{"formula": "B5N2Sb3", "sg": "Imm2", "xc": "LDA", "theoretical band-gap energy [eV]": 0.0}
{"formula": "YLuO3", "sg": "P3m1, trigonal", "case": "(0001) in-plane biaxial strain of +1.2%", "xc": "PBE", "theoretical band-gap energy [eV]": 4.2}
{"formula": "TlAlPAs", "sg": "P3m1", "xc": "HSE06", "theoretical band-gap energy [eV]": 0.8}
{"formula": "TaNbV2O10", "sg": "Pm", "case": "+2.4% biaxial strain in the (100) plane", "xc": "HSE06", "theoretical band-gap energy [eV]": 3.0}
{"formula": "Ag3Bi", "sg": "Pmm2", "case": "on the lattice of Ag3Sb", "xc": "r²SCAN", "theoretical band-gap energy [eV]": 0.0}
{"formula": "ordered PtSi0.25Ge0.75", "sg": "Pm, monoclinic", "case": "(100) in-plane biaxial strain of +1%", "xc": "PBE", "theoretical band-gap energy [eV]": 0.0}
{"formula": "ordered Sn0.25Ge0.75O2", "sg": "C2/m, monoclinic", "case": "-1% uniaxial deformation along [001]", "xc": "HSE06@PBE", "theoretical band-gap energy [eV]": 3.4}
{"formula": "Mo3Se5S", "case": "nanosheet, in-plane strain: +0.75%, biaxial", "xc": "PBE", "theoretical band-gap energy [eV]": 1.4}
{"formula": "SrC2-II", "sg": "C2/c, monoclinic", "xc": "HSE06", "theoretical band-gap energy [eV]": 3.4}
{"formula": "HFeO2", "sg": "P-1, triclinic", "xc": "r²SCANh", "theoretical band-gap energy [eV]": 2.5}
{"formula": "ordered Sn2.25Si0.75O4", "sg": "C222, orthorhombic", "case": "under biaxial strain of +3% in the (001) plane, other dimensions fixed", "xc": "PBEsol", "theoretical band-gap energy [eV]": 1.6}
{"formula": "NaFeN", "sg": "P6_3mc, hexagonal", "case": "(10-10) in-plane biaxial strain of +1%", "xc": "HSE06", "theoretical band-gap energy [eV]": 1.0}
{"formula": "Th2PdAu3", "sg": "P-6m2, hexagonal", "xc": "PBEsol", "theoretical band-gap energy [eV]": 0.0}
{"formula": "MgCu6Zn", "sg": "P4/mmm", "case": "-1.6% biaxial strain in the (110) plane", "xc": "r²SCAN", "theoretical band-gap energy [eV]": 0.0}
{"formula": "NaAlAsI", "sg": "Fmmm, orthorhombic", "xc": "PBE", "theoretical band-gap energy [eV]": 1.1}
{"formula": "Ge4SSe7", "sg": "C2", "case": "+1% biaxial strain in the (010) plane", "xc": "HSE06@PBE", "theoretical band-gap energy [eV]": 2.6}
{"formula": "ordered In0.5Ga0.25Al0.25N", "sg": "I-4, tetragonal", "xc": "HSE06@PBE", "theoretical band-gap energy [eV]": 1.9}
{"formula": "Zr8CN7", "sg": "C2/m, monoclinic", "case": "+3.6% uniaxial deformation along [100]", "xc": "PBE", "theoretical band-gap energy [eV]": 0.0}
{"formula": "Ru2Rh", "sg": "Cmcm", "case": "-3% biaxial strain in the (100) plane", "xc": "rSCAN", "theoretical band-gap energy [eV]": 0.0}
{"formula": "InGaN2", "sg": "P3m1", "case": "+3.6% shear strain between [0001] and [1-100]", "xc": "GW (G₀W₀@PBE)", "theoretical band-gap energy [eV]": 0.9, "expt.": "In0.5Ga0.5N (alloy, wurtzite, P63mc): band gap 1.75 eV (film, 295 K, optical absorption)"}
{"formula": "CaPbTi2O6", "sg": "P4mm, tetragonal", "case": "under 5 GPa", "xc": "PBE", "theoretical band-gap energy [eV]": 2.0}
{"formula": "ordered CdS0.5Te0.5", "sg": "P-4m2, tetragonal", "xc": "HSE06@PBE", "theoretical band-gap energy [eV]": 1.2}
{"formula": "Ag2FCl", "sg": "P4/mmm, tetragonal", "xc": "HSE06", "theoretical band-gap energy [eV]": 1.7}
{"formula": "Ti3AlC2", "sg": "P63/mmc", "case": "+3% uniaxial strain along [0001], other dimensions held", "xc": "r²SCAN", "theoretical band-gap energy [eV]": 0.0, "expt.": "unstrained Ti3AlC2 (MAX phase, P63/mmc): band gap 0 eV (a metal, no gap)"}